BaCuK$_3$Pr$_4$S$_8$Se in Pmm2, orthorhombic by r2SCAN+rVV10 -> enthalpy of formation -1.99 eV per atom
AuPd$_2$Sb$_2$Sc$_3$Si in Imm2, orthorhombic by PBEsol -> enthalpy of formation -0.94 eV per atom
O$_2$SnZn in Pca2$_1$, orthorhombic, wavelength: 589 by HSE06 with independent particles, at 589 nm -> sub-direct-gap refractive index at 589 nm calculated with the HSE06 hybrid functional 2.20, HSE06 birefringence at 589 nm (if below the direct band gap) 0.006
ErReO5 in I-4, #82 by PBE0 -> enthalpy of formation -2.33 eV per atom
wolframite-type MgWO4 in P2/c by r2SCAN+U -> average volume per atom 10.9 Å³ per atom; vs observed: volume 11.00 Å³/atom (diffraction)
AcO$_4$V in P2$_1$/c, monoclinic, temperature: 600 by Boltzmann equation in r2SCAN+U -> average κ$_{lat}$ (r2SCAN+U, 600 K) 1.45 W m⁻¹ K⁻¹, lowest directional κ$_L$ at 600 K (r2SCAN+U, phonon BTE) 1.32 W m⁻¹ K⁻¹, κ$_{lat}$ anisotropy ratio (max/min) at 600 K from BTE calculations using r2SCAN with a Hubbard U correction 1.27, r2SCAN+U BTE mode-averaged phonon linewidth normalized by frequency at 600 K 5.58 %, wave-like tunneling fraction of the lattice thermal conductivity at 600 K from the Boltzmann transport equation with r2SCAN+U 30.25 %
Mg$_3$Sb$_2$ (magnesium antimonide) in P2/m, monoclinic by r²SCAN -> density 3.73 g/cm^3, decomposition energy (negative if stable) 22 meV per atom, cohesive energy 2.54 eV per atom; vs observed: Mg3Sb2 (α, P-3m1): density 4.088 g/cm³
Ag$_3$Te$_3$Y in R3m, rhombohedral by G0W0 with spin-orbit coupling -> calculated bandgap energy 0.78 eV
Li4Mg12Al4SiAs12 in I23 by HSE06 -> average volume per atom 19.9 Å³ per atom
BiIrRu$_3$Se$_4$Te$_3$ in R3, rhombohedral by optB86b-vdW -> enthalpy of formation -0.29 eV per atom
(211)-oriented Aurivillius-phase Bi$_2$O$_9$W$_2$ surface in Pbcn, orthorhombic by r²SCAN -> specific surface energy 0.72 J/m^2
SmTaO4 in Cmc21 by HSE06 (remark: 4f levels left out) -> calculated bandgap energy 5.09 eV; vs observed: SmTaO4 (C2/c): optical gap 3.68 eV (diffuse reflectance)